Simulation summary

| Crystal | Space group | Case | Method | Theoretical electronic band gap [eV] | experiment |
|---|---|---|---|---|---|
| V2O5 | C2/m, No. 12 | NSP calculation | r2SCAN+rVV10 | 1.91 | V2O5 (orthorhombic Pmmn): optical gap 2.11 eV (powder, 300 K, UV-vis diffuse reflectance) |
| AlVO4 | Imma, No. 74 | - | DFT-HSE06 | 2.59 | - |
| Ca4FeAl5Si6O24(OH)2 | Pm, No. 6 | - | r2SCAN+U | 2.79 | - |
| AlGe8Sb | Pmn21 | - | DFT-HSE06 | 0.63 | - |
| HgMo3Se6 | P-3m1, No. 164 | - | HSE06 with spin-orbit coupling | 0.71 | - |
| Tl2MgSnTe4 | I-42m | - | r2SCAN+rVV10 | 0.76 | - |
| Li5SbO5 | C2/m, No. 12 | - | PBE0 | 5.81 | - |
| TlGaO2 | C2, No. 5 | - | DFT-HSE06 | 3.10 | - |
| MoTeO6 | R-3, No. 148 | - | DFT-HSE06 | 2.88 | - |
| In2WN4 | Fd-3m, No. 227 | - | DFT-r2SCAN | 1.96 | - |
| ZnB12C2 | Imma | - | DFT-HSE06 | 1.77 | - |
| Ge2Ta2O9 | R-3c, No. 167 | - | DFT-HSE06 | 5.16 | - |
| Mn8InSn3S16 | Pmmm, No. 47 | - | DFT-r2SCAN | 0.00 | - |
| HfNbONS2 | P21 | - | r2SCAN+rVV10 | 1.80 | - |
| BaTaNbO6 | P-3, No. 147 | - | r2SCANh | 5.16 | - |
| NaInP2 | P-421m | - | G0W0 with spin-orbit coupling | 1.84 | - |